First-principles data

[PBEsol+U] lithium niobate-type MgTiO₃: calculated band gap = 3.82 eV [measured: MgTiO3 (R-3): band gap = 3.7 eV (298 K)]
[rMS-RPBEl] tetragonal Fe1 Mn2 Sn1 in P4/mmm, on the lattice of Mn2FeGe: calculated band gap = 0.00 eV
[WC] rhombohedral C3 N1 Ti3 V1 in R3m: calculated band gap = 0.00 eV
[HSE06] orthorhombic In2 Se1 Sn1 in Pmm2: calculated band gap = 0.00 eV
[HSE03] monoclinic Fe3 Ni7 in C2/m, +4.5% biaxial strain in the (001) plane, other dimensions held: calculated band gap = 0.00 eV
[HSE06] orthorhombic Be1 Mg3 S3 Te1 in Amm2: calculated band gap = 3.06 eV
[LDA] TaW2S4Se2 in P3m1: calculated band gap = 0.00 eV
[B1WC] triclinic Be2 Hg1 S1 Te4 Zn2 in P1: calculated band gap = 2.39 eV
[r2SCAN] tetragonal Cu3 Ti4 W1 in P4/mmm, -3% biaxial strain in the (100) plane: calculated band gap = 0.00 eV
[PBEsol] LaAu2CdGa2 in P-3m1, +3% uniaxial strain along [0001], other dimensions held: calculated band gap = 0.00 eV
[PBE0] monoclinic Nb2 S10 Sn3 in C2/m, +1.5% shear strain between [010] and [100] (remark: doubtful: the cells may differ in a second way, such as a distortion that only some of them made, so their differences needn't come from the stated change): calculated band gap = 1.35 eV
[r2SCAN] ZnPbTi4N2 in P-6m2, -0.8% biaxial strain in the (0001) plane: calculated band gap = 0.00 eV
[BEEF-vdW] MgCd2Zn2O5 in Cm: calculated band gap = 0.56 eV
[LDA] cubic Ba1 In1 Ni4 O7 in F4̄3m, spins parallel: calculated band gap = 0.00 eV
[HSE06] SiP in Pnnm, at 8 GPa: calculated band gap = 0.00 eV [measured: SiP (Cmc21) at ambient pressure: band gap = 1.71 eV]
[r2SCAN] BiO2 in C2/c: calculated band gap = 1.57 eV [measured: optical gap = 2.0 eV (monoclinic, powder, UV-Vis diffuse reflectance)]
[HSE06] orthorhombic La1 O3 Y1 in Imma, +2% biaxial strain in the (100) plane, other dimensions held: calculated band gap = 4.96 eV
[LDA] monoclinic Ba1 La1 Nb1 O6 Sr1 in Cm: calculated band gap = 3.27 eV
[WC] rhombohedral Li1 O3 Sb1 in R3̄c: calculated band gap = 2.25 eV
[BLYP] tetragonal Pd1 Rh1 Ta1 Zn1 in I4̄m2: calculated band gap = 0.00 eV
[HSE12s] triclinic C₃H₃N₇S₃ in P1̄: calculated band gap = 1.68 eV
[r2SCAN] Tl2NaLaF6 in I4/m: calculated band gap = 4.39 eV
[HSE06] orthorhombic Al3 As3 In2 Sb2 in Imm2, +1.5% biaxial strain in the (001) plane: calculated band gap = 1.02 eV
[PBEsol+DMFT] trigonal Bi2 Mn1 O9 Sr3 in P3̄m1: calculated band gap = 0.00 eV